Calculated properties

| Formula | Space group | System | measured | Theory | Remark | Result |
|---|---|---|---|---|---|---|
| Mg3Y3Pt2Al | P31m, no. 157 | neutral missing platinum atom (VPt), 54-atom supercell, elemental reference states | - | HSE | doubtful: it includes the strain energy of another functional's geometry | defect formation enthalpy ΔHf 3.0 eV |
| BaCuBiTe3 | P21/m | (010) surface, 4.4 Å film | - | HSE | - | E_vac − E_VBM 4.8 eV |
| RuCo3Ni2Cu2 | P-1, no. 2 | - | - | r²SCAN | - | calculated electronic band gap 0.0 eV |
| Ir3Ge | I4/mcm, no. 140 | neutral missing iridium atom (VIr) (13-fold site), calculated in a cell of 32 atoms | - | BLYP | - | average DOS within approximately ±0.4 eV of the Fermi level 0.737 states/eV per atom |
| Pd9NiIn2 | P4/mmm, no. 123 | - | - | GGA-PBEsol | - | average DOS within approximately ±0.4 eV of the Fermi level 1.067 states/eV per atom |
| Nb2WS4Se2 | Cm, no. 8 | 2D form, 2-layer-thick film | - | rVV10 | doubtful | workfunction 6.0 eV |
| Ti2CGe | R-3m, no. 166 | molybdenum substituting for titanium (MoTi), site fraction 1/14 | - | r²SCAN | - | average DOS within approximately ±0.4 eV of the Fermi level 0.527 states/eV per atom |
| half-Heusler TiPtGe | F-43m | Ru substituting for Ti, 1 in 8 | - | DFT-LDA | doubtful: it includes the strain energy of another functional's geometry | substitution energy E_sub 4.5 eV |
| Ni2V2O7 | C2/c | - | Ni2V2O7 (P21/c): volume = 11.33 Å³/atom (diffraction) | MACE-MPA-0 (machine-learned potential) | not the ground state | volume 14 Å³/atom |
| TaNbNi (100) surface | Fddd, no. 70 | slab thickness = 3.8 Å | - | SG4 | doubtful: the average over energy may be far from the value at the Fermi level itself, and can even change the other way | average DOS within approximately ±0.2 eV of the Fermi level 1.331 states/eV per atom |
| B4PAs2Sb | R3m, no. 160 | - | - | GGA-PBEsol | without LO-TO splitting | highest optical phonon frequency at Γ 781 1/cm |
| La4YSc3O12 | P-1, no. 2 | - | - | MACE-MPA-0 (machine-learned potential) | - | maximum zone-centre phonon frequency ω_max of the modelled cell 620.4 1/cm; alloy formation enthalpy from the Pnma parent compounds LaScO3 and LaYO3 11.62 meV atom⁻¹ |